Calculated properties

According to r2SCAN meta-GGA, CaSnO3 in Cmcm has an ε∞ (r2SCAN) of 3.92.

At the r²SCAN+rVV10 level, Be2TiN2 in No. 164 shows an E_f of -1.3 eV atom⁻¹.

According to r²SCAN+rVV10, InBF4 in No. 216 has an E_f of -2.7 eV atom⁻¹.

At the HSE06 hybrid DFT level, HfTiO4 in No. 13 shows a calculated min. direct gap of 4.98 eV.

At the HSE06 hybrid DFT level, TlAcTe2 in No. 194 shows a calculated min. direct gap of 2.48 eV.

According to r2SCAN meta-GGA, Na2Pb2O3 in C2/m has an E_f of -1.4 eV atom⁻¹.

At the r²SCAN+rVV10 level, Ca3Ga2Ge in No. 63 shows a spectral bandwidth of optical hyperbolicity of 0.17 eV, a chroma C* of 1, a color coordinate L* of 73, an a* of 0.00, a colour coordinate b* of 1 and a lowest plasma energy ħω_p over all polarisations of 2.02 eV.

At the HSE06 hybrid DFT level, N2O5 in No. 15 shows a calculated VBM–CBM gap of 5.9 eV.

At the r2SCAN meta-GGA level, ScH in No. 164 shows a lowest principal value of ρe-ph at 300 K from the r2SCAN functional of 21.72 μΩ-cm, a r2SCAN electrical resistivity anisotropy ratio (max/min) of 4.48, an electrical resistivity due to phonon scattering at 77 K, calculated with Ziman's formula and the r2SCAN functional of 4.07 μΩ-cm, a phonon-limited (1/ρ)(dρ/dT) at T = 300 K from r2SCAN of 0.39 % per K, a Drude relaxation time at 300 K of 15.6 fs and a r2SCAN plasma frequency of 3.27 eV.

At the HSE06 hybrid DFT level, Ba2Pb2Al2O7 in No. 164 shows a net spin moment of 0.0 μB/atom.

According to r²SCAN+rVV10, SrMg2N2 in No. 194 has a highest hole effective mass in any crystal direction of 3.18 m₀, a vertical energy spacing from the valence band edge to the next band below of 0.09 eV, a minimum energy separation to the next conduction band for states near the CBM of 0.40 eV, a smallest energy separation to the next band among states near the valence band maximum of 0.00 eV, an energy of the lowest opposite-spin conduction state above the conduction band minimum of 0.00 eV and an abs(Ev↑ − Ev↓) of 0.00 eV.

At the r2SCAN meta-GGA level, K2Na(IO3)3 in No. 158 (remark: without LO-TO splitting) shows a highest phonon wavenumber at q = 0 (without LO–TO splitting) of 795 cm-1.

At the HSE06 hybrid DFT level, AgTmTe2 in No. 164 (remark: 4f levels left out) shows a calculated VBM–CBM gap of 1.2 eV.

At the r²SCAN+rVV10 level, KSnCl3 in No. 162 shows an E_f of -1.6 eV atom⁻¹.

According to r2SCAN meta-GGA, Cs4NaHf3H2F19 in No. 11 has an average volume per atom of 17 Å3/atom.

According to HSE06 hybrid DFT, NaCuTe2 in No. 119 has a calculated VBM–CBM gap of 0.0 eV.

According to DD-r²SCANH with spin-orbit coupling, CdZnO2 in No. 122 has a calculated VBM–CBM gap of 1.6 eV.

According to r²SCAN+rVV10, Mn3SeS2 in Immm has a net spin moment of 0.0 μB/atom.

At the r²SCAN+rVV10 level, TiSiS4 in C2/m shows a net spin moment of 0.0 μB/atom.

According to r2SCAN meta-GGA, Ca3Rh8B6 in No. 69 has an E_f of -0.7 eV atom⁻¹.

At the r²SCAN+D4 level, Ti2N2IBr in No. 59 shows a volumetric mass density of 4.63 g/cm³ and a signed distance to the hull of all other phases (positive above) of 7 meV per atom.

At the DFT (PBEsol) level, Ti4AlC2P in No. 187 shows an average volume per atom of 13 Å3/atom.

At the r2SCAN meta-GGA level, Ba2BiRhO6 in No. 225 shows a volumetric mass density of 7.52 g/cm³, an atomization energy per atom of 4.75 eV atom⁻¹ and a DOS at EF of 0.551 per eV per atom.

According to optB86b-vdW, AgAuCl4 in No. 82 has an E_f of -0.5 eV atom⁻¹.

At the r2SCAN meta-GGA level, Th2Cd17 in R-3m shows an E_f of -0.1 eV atom⁻¹.

At the r2SCAN meta-GGA level, CsSb3Te2 in No. 8 shows an E_f of -0.3 eV atom⁻¹.

According to r²SCAN+rVV10, SrIrAs in No. 198 has an E_f of -0.9 eV atom⁻¹.

At the r²SCAN, of the electrons alone level, Ba2TeI2 in No. 166 shows a double refraction of 0.102 and an index of refraction (n) of 1.981.

According to the learned potential PET-OMATPES, at its own relaxed structure and not DFT's, CaAcNiN in No. 63 has a relaxed volume (MLIP only) of 20.93 Å3/atom, a MLIP formation energy of the MLIP-relaxed structure of -0.670 eV atom⁻¹ and a distance to the convex hull for the structure optimised solely with a machine-learnt potential of 50 meV per atom.

According to r²SCAN+rVV10, AgScTe2 in No. 166 has an average volume per atom of 26 Å3/atom.

According to HSE06, changed by as much as spin-orbit coupling changes PBE's, CsRbPb2Br6 in I-42m (gap: HSE06, wavelength: 589, thickness: 500) has a calculated band gap in the presence of spin-orbit coupling of 1.57 eV.

According to r2SCAN meta-GGA, A15 Nb3Ge in No. 223 has an average volume per atom of 17 Å3/atom. Experiment gives Nb3Ge (Pm-3n) a volume of 17.25 Å³/atom (diffraction).